DFT results

K2Sn2O3 (No. 134) by r2SCAN+rVV10 → incompressibility 31 GPa
ZrSb2 (No. 129) by r2SCAN → incompressibility 90 GPa
KBTeO5 (No. 33) by r2SCAN → incompressibility 126 GPa
Pb4Zr3TiO12 (No. 6) by r2SCAN → incompressibility 126 GPa
Ti12O23 (C2/m) by r2SCAN → incompressibility 185 GPa
Pd2B (No. 60) by r2SCAN → incompressibility 189 GPa
KBC7 (No. 6) by r2SCAN → incompressibility 98 GPa
Cs2Rh2Cu4As5 (No. 139) by r2SCAN → incompressibility 48 GPa
BaMg2Sb2 (P-3m1) by r2SCAN → incompressibility 40 GPa
Pd5Te (No. 12) by r2SCAN → incompressibility 146 GPa
Ni2SnTe3 (No. 4) by r2SCAN → incompressibility 83 GPa
La2MgPd2 (No. 127) by r2SCAN+rVV10 → incompressibility 68 GPa
Ta2IrAl3 (Cmcm) by r2SCAN → incompressibility 202 GPa
CoNi2 (Cmcm) by r2SCAN → incompressibility 223 GPa
Ba2Sr2AuBi2 (No. 166) by r2SCAN+rVV10 → incompressibility 31 GPa
lithiowodginite (LiTa3O8) by r2SCAN → incompressibility 120 GPa
Pb2Al2O5 (No. 55) by r2SCAN → incompressibility 17 GPa
Cs3Li2AlAs2Te (Cmme) by r2SCAN+rVV10 → incompressibility 21 GPa
SrNd2Ga2O7 (No. 136) by r2SCAN → incompressibility 161 GPa
KSc11Se16 (No. 166) by r2SCAN → incompressibility 25 GPa
CaY14HfON15 (No. 44) by r2SCAN+rVV10 → incompressibility 174 GPa
pyrite-type PtN2 by r2SCAN → incompressibility 321 GPa [experiment: bulk modulus = 372 GPa (X-ray equation of state)]
Au12As (No. 148) by r2SCAN → incompressibility 147 GPa
BaPa2P4 (I-42d) by PBEsol → incompressibility 95 GPa